Calculated properties

La3CuO2S3 in Pnma (on the r2SCAN structure) was studied in DD-RSH-CAM with spin-orbit coupling, where its calculated E_g equals 2.15 eV.

Within r2SCANh, Cs2SnP2Se6 in P2_1/c (after r2SCAN+rVV10 structural relaxation) is found to have a calculated E_g of 2.77 eV. In the lab, it shows a band gap of 2.06 eV (monoclinic).

Within hybrid DFT (HSE06), monoclinic CuF2 in P21/c is found to have a calculated E_g of 4.75 eV.

Within QSGW with the vertex, matlockite-type BiOI (after r2SCAN+rVV10 structural relaxation) is found to have a calculated E_g of 2.69 eV. Measurements on it find a band gap of 1.78 eV (p-type).

Within B3LYP, chalcopyrite LiGaTe2 (after r2SCAN+rVV10 structural relaxation) is found to have a calculated E_g of 2.88 eV. Measurements on it find a band gap of 2.31 eV (chalcopyrite).

Within r2SCAN+D4, FeSiO3 in Pbca is found to have a calculated E_g of 0.94 eV.

Ruddlesden–Popper Sr3Ti2O7 in I4/mmm (using the r²SCAN-relaxed structure) was studied in DD-RSH-CAM with spin-orbit coupling, where its calculated E_g equals 4.62 eV. In the lab, Sr3Ti2O7 (I4/mmm) shows a band gap of 3.44 eV (powder, 295 K, diffuse reflectance).

Within HISS, SrCd2Sb2 in P-3m1 (after r2SCAN+rVV10 structural relaxation) is found to have a calculated E_g of 0.88 eV.

Within HSE06 with spin-orbit coupling, Cs2CuNbSe4 in Fddd (after r2SCAN+rVV10 structural relaxation) is found to have a calculated E_g of 2.50 eV.

Within QSGW with the vertex, rock-salt RbI in Fm-3m (on the r2SCAN+rVV10 structure) is found to have a calculated E_g of 6.61 eV. When RbI (Fm-3m) is measured, the band gap is 6.1 eV (rocksalt).

Within mTASK, MgAl2O4 spinel (using the r²SCAN-relaxed structure) is found to have a calculated E_g of 8.33 eV.

Within HSE06+D3, YbAs in Fm-3m is found to have a calculated E_g of 0.00 eV. In the lab, it shows a band gap of 0 eV (a metal, no gap).

Within BEEF-vdW, Ba3Ho2P4S16 in Pbcn (remark: 4f levels left out) is found to have a calculated E_g of 2.49 eV.

Within PBE0, alpha-Ti2O3 is found to have a calculated E_g of 2.50 eV. In the lab, Ti2O3 (R-3c) shows a band gap of 0.2 eV (corundum, optical conductivity).

K3SmGa3B12S12I in P6322 (on the r2SCAN structure) was studied in an optimally tuned hybrid (remark: 4f levels left out), where its calculated E_g equals 4.36 eV. Experimentally, it has an optical gap of 2.35 eV (diffuse reflectance).

cubic Rb2TeI6 (after r2SCAN+rVV10 structural relaxation) was studied in CAM-B3LYP, where its calculated E_g equals 3.80 eV. Measurements on Rb2TeI6 (P4/mnc) find an optical gap of 1.46 eV (300 K, diffuse reflectance).

Within HSE06 with spin-orbit coupling, B1 CaO (using the r²SCAN-relaxed structure) is found to have a calculated E_g of 5.30 eV. Experiment gives it a band gap of 7.0 eV.

rutile-type FeF2 was studied in r2SCAN0, where its calculated E_g equals 4.69 eV.

Within HSE06+D3, Cs2Ba3(P2O7)2 in P2_12_12_1 is found to have a calculated E_g of 6.77 eV.

BiCdO2Cl in P2_1/m was studied in revPBE+D3, where its calculated E_g equals 3.06 eV.

rock-salt CsH in Fm-3m was studied in r2SCAN0, where its calculated E_g equals 4.13 eV. As measured, it has a band gap of 4.4 eV (at zero pressure).

corundum-type Rh2O3 (using the r²SCAN-relaxed structure) was studied in QSGW, where its calculated E_g equals 2.45 eV. As measured, it has a band gap of 1.4 eV (I).

Within r2SCAN0, melilite-type Ca2MgSi2O7 is found to have a calculated E_g of 7.46 eV. Measurements on it find an optical gap of 7.0 eV (roughly, between 10 K and room temperature, from the excitation spectra of Eu²⁺).

Within hybrid DFT (HSE06), BaFe12O19 in P6_3/mmc (using the r2SCAN+U-optimized structure) is found to have a calculated E_g of 2.69 eV.